1. tetragonal Tl2MnSnTe4 in I-42m: r²SCAN volume 33.3 Å³ per atom [observed: volume = 31.72 Å³/atom (175 K, diffraction)]
2. rhombohedral Ga7P5As2 in R3m: PET-OMat-S (machine-learned potential) shear modulus (Hill average) 45.72 GPa, Young's modulus (Hill average) 112.8 GPa, elastic constant C11 138.8 GPa, elastic constant C12 40.63 GPa, elastic constant C13 31.51 GPa, elastic constant C33 150.0 GPa